Calculations on Bi4Se3S3 (Pmc21) with r2SCAN+rVV10 yield a bulk modulus of 36 GPa.

With DFT-r2SCAN, we obtain for copper barium tin sulfide (BaCu2SnS4) (#152) a bulk modulus of 59 GPa.

With DFT-r2SCAN, we obtain for SrScO4B (#62) a bulk modulus of 121 GPa.

With DFT-r2SCAN, we obtain for NaBS2 (R-3c) a bulk modulus of 22 GPa.

Calculations on Sr2In3 (Fdd2) with DFT-r2SCAN yield a bulk modulus of 35 GPa.

Calculations on NiSc2 (#227) with DFT-r2SCAN yield a bulk modulus of 91 GPa.

Calculations on Ti3Pd4Zn4 (C2/m) with DFT-r2SCAN yield a bulk modulus of 135 GPa.

Calculations on Au2MgO4 (#141) with r2SCAN+U yield a bulk modulus of 82 GPa.

Calculations on Re3TiSc2 (#166) with DFT-r2SCAN yield a bulk modulus of 192 GPa.

Calculations on Sr10Fe10O29 (Pmmm) with r2SCAN+U yield a bulk modulus of 155 GPa.

Calculations on α-trimanganese tetraoxide with DFT-r2SCAN yield a bulk modulus of 143 GPa. In experiments on Mn3O4 (I41/amd), the bulk modulus is 134 GPa (tetragonal spinel, powder, high-pressure XRD).

Calculations on Fe4Li8O11 (#1) with r2SCAN+U+rVV10 yield a bulk modulus of 101 GPa.